Simulation summary

[HSE06 with spin–orbit coupling] BaNb₂O₄ in No. 57: intrinsic carrier concentration at 900 K = 2e+16 cm⁻³
[r²SCAN] Ti₃TaN₄ in No. 221: average linear thermal expansion coefficient at 1000 K = 9.5 ppm/K, average linear thermal expansion coefficient at 1300 K = 9.7 ppm/K
[HSE06 with spin–orbit coupling] CaAl₂Si₂ in No. 164, hole transport: S (900 K, doping 1e+18 cm⁻³) = -51 uV/K, S (900 K, doping 1e+19 cm⁻³) = -48 uV/K, S (900 K, doping 1e+20 cm⁻³) = -14 uV/K, S (900 K, doping 1e+21 cm⁻³) = 73 uV/K
[HSE06 with spin–orbit coupling] CdZn₄Te₄Se in No. 44: Seebeck coefficient S (undoped, DOS scattering, 900 K) = -990 uV/K
[r²SCAN with spin–orbit coupling] ordered Cd₀.₂Zn₀.₈S in No. 156, electron transport: S (600 K, doping 1e+18 cm⁻³) = -389 uV/K, S (600 K, doping 1e+19 cm⁻³) = -196 uV/K, S (600 K, doping 1e+20 cm⁻³) = -45 uV/K
[r²SCAN+rVV10 and r²SCAN] KSnSb in No. 186: stiffness matrix element C11 = 52.7 GPa, stiffness matrix element C12 = 17.9 GPa, stiffness matrix element C13 = 15.1 GPa, stiffness matrix element C33 = 35.4 GPa, stiffness matrix element C44 = 16.3 GPa
[r²SCAN] LiNb₃O₈ in No. 15: calculated minimum direct band gap = 3.45 eV [measured: LiNb3O8 (P21/c): band gap 3.71 eV (powder, diffuse reflectance)]
[r²SCAN] BaGaPO in No. 156: total-energy difference E(nonpolar reference) − E(polar) = 382 meV per atom
[r²SCAN] orthorhombic perovskite SmRhO₃, at a temperature of 600 K: lattice thermal conductivity (κ_l) along [100] = 4.2 W/mK, lattice thermal conductivity along [010] = 3.3 W/mK, LTC along the c-axis = 3.3 W/mK
[r²SCAN with spin–orbit coupling] NaMgF₃ in No. 62, hole transport (remark: The holes are so heavy that they may hop rather than move in bands, which the calculation assumes): S (900 K, doping 1e+18 cm⁻³) = 978 uV/K, S (900 K, doping 1e+19 cm⁻³) = 780 uV/K, S (900 K, doping 1e+20 cm⁻³) = 581 uV/K, S (900 K, doping 1e+21 cm⁻³) = 383 uV/K
[r²SCAN+rVV10] WTeSe in No. 12, at a temperature of 300 K (remark: metallic, and in good metals electrons carry most of the heat; the lattice part leaves out scattering by electrons, so may be too high): lattice thermal conductivity (κ_l) along [100] = 3.9 W/mK, lattice thermal conductivity along [010] = 10 W/mK, LTC along the c-axis = 17 W/mK
[HSE06 with spin–orbit coupling] Sc₂HfS₅ in No. 63, hole transport: max. power factor/τ (T = 300 K) = 5.5 ×10¹⁰ W/(m K² s), max. power factor/τ (T = 600 K) = 15 ×10¹⁰ W/(m K² s), max. power factor/τ (T = 900 K) = 27 ×10¹⁰ W/(m K² s)
[r²SCAN] Ba₃La₄O₉ in No. 146: Kurtz–Perry effective second-harmonic generation coefficient d_KP = 1.93 pm/V, largest second-harmonic generation d coefficient for all-parallel polarisations = 2.77 pm/V, Miller's delta = 0.074 pm/V
[r²SCAN] Ba3V2O8 in R-3m, at 300 K: median phonon mean free path for heat conduction = 2.6 nm, median v_g (heat carriers) = 2.0 km/s, median τ_ph (heat carriers) = 1.4 ps
[r²SCAN+rVV10 and r²SCAN] AgIn5Se4S4 in P-42m: mean longitudinal optical phonon energy = 24 meV
[r²SCAN+U] MgMnTeO₆ in No. 149: rms displacement of Mg along c at 298 K = 0.077 Å, Mg RMS displacement ⊥ c at 298 K = 0.080 Å, rms displacement of Mn along c at 298 K = 0.066 Å, Mn RMS displacement ⊥ c at 298 K = 0.053 Å, rms displacement of Te along c at 298 K = 0.061 Å, Te RMS displacement ⊥ c at 298 K = 0.051 Å
[PBEsol with spin–orbit coupling] TaB2 in I41/amd: ω_p = 8.6 eV, ⟨v_F²⟩^(1/2) = 0.92 ×10⁶ m/s, ħω_ln = 29 meV, Allen–Dynes root-mean-square phonon frequency ω_2 = 47 meV, λ⟨ω²⟩ = 1500 meV², phonon energy at which the cumulative electron-phonon coupling λ(ω) reaches half its total = 19 meV
[r²SCAN] Ba₂SmOsO₆ in No. 225: formation energy per atom = -2.72 eV atom⁻¹
[r²SCAN+U] MnAsO₄ in No. 14, at a temperature of 300 K: lattice thermal conductivity (κ_l) along [100] = 3.8 W/mK, lattice thermal conductivity along [010] = 3.5 W/mK, LTC along the c-axis = 4.1 W/mK
[r²SCAN+rVV10] CdAlSbS in No. 160 (remark: without LO-TO splitting): highest Γ-point phonon frequency = 413 1/cm
[r²SCAN] NaLiB₄O₇ in No. 43 (remark: signs depend on the cell's orientation): EO coefficient r23 = 0.74 pm/V, EO coefficient r51 = 0.60 pm/V, EO coefficient r42 = 0.56 pm/V, EO coefficient r33 = -0.30 pm/V, EO coefficient r13 = 0.26 pm/V
[r²SCAN+U] Co₃(C₂O₄)(SeO₃)₂ in No. 12: r.m.s. amplitude of vibration of cobalt parallel to the a axis at 298 K = 0.086 Å, root mean square displacement (RMSD) of Co along the crystallographic b axis at 298 K = 0.090 Å, rms displacement of Co along c at 298 K = 0.101 Å, r.m.s. amplitude of vibration of carbon parallel to the a axis at 298 K = 0.085 Å, root mean square displacement (RMSD) of C along the crystallographic b axis at 298 K = 0.108 Å, rms displacement of C along c at 298 K = 0.085 Å
[r²SCAN] Ni2B in I4/mcm, at 300 K (remark: metallic, and in good metals electrons carry most of the heat; the lattice part leaves out scattering by electrons, so may be too high): electronic thermal conductivity κ_e at 300 K estimated using the Wiedemann-Franz law = 90 W/mK, lattice thermal conductivity (k_L) = 15 W/mK, lattice contribution to thermal conductivity in the isotopically pure limit = 16 W/mK, lattice contribution to the thermal conductivity with 100 nm grains = 10 W/mK, thermal diffusivity of the lattice = 3.6 mm²/s, heat capacity at constant volume (C_v) = 4.00 MJ/(m³ K), heat-capacity-weighted anharmonic linewidth-to-frequency ratio in percent = 1.5 [measured: thermal conductivity 54.8 W/(m K)]
[r²SCAN] ScInO3 in R-3, at 300 K: lattice thermal conductivity (κ_l) along [100] = 12 W/mK, lattice thermal conductivity along [010] = 12 W/mK, LTC along the c-axis = 11 W/mK